Simulation summary

* CuSnO$_2$ (space group P4mm, tetragonal), at 2 gigapascals: PBE+D3(BJ) volume 14 Å³/atom
* SrCuSb (space group P6$_3$/mmc, hexagonal), (0001) in-plane biaxial strain of +3%: vdW-DF2 volume 30 Å³/atom
* ZrMnCoAl (space group F$\bar{4}$3m, cubic): SevenNet-0 (machine-learned potential) volume 14 Å³/atom
* AgTlI$_2$ (space group I4/mcm, tetragonal), (001) in-plane biaxial strain of +0.5%: GGA-PBEsol volume 32 Å³/atom; vs observed: unstrained AgTlI2 (I4/mcm): volume = 33.30 Å³/atom (diffraction)